Calculated properties

C24H20O4 [P21/c, monoclinic], at 2 GPa by rVV10 → calculated direct gap Eg,dir 0.291 eV
ordered Mg0.25Cd0.25Hg0.5Se [P-1, triclinic], -1.2% biaxial strain in the (010) plane by PBEsol → average volume per atom 24.9 Å³ per atom
face-centered cubic iridium, +3% biaxial strain in the (110) plane by GFN1-xTB (tight binding) → average volume per atom 15.9 Å³ per atom [experiment: unstrained Ir (Fm-3m): volume 14.15 Å³/atom (diffraction)]
HP-clinoenstatite magnesium metasilicate, +2% biaxial strain in the (100) plane, other dimensions held by DD-RSH-CAM → calculated direct gap Eg,dir 8.772 eV, median photon energy hν for optical transitions 17.05 eV [experiment: unstrained MgSiO3 (enstatite, Pbca): band gap 8.8 eV (300 K, normal-incidence specular reflectance)]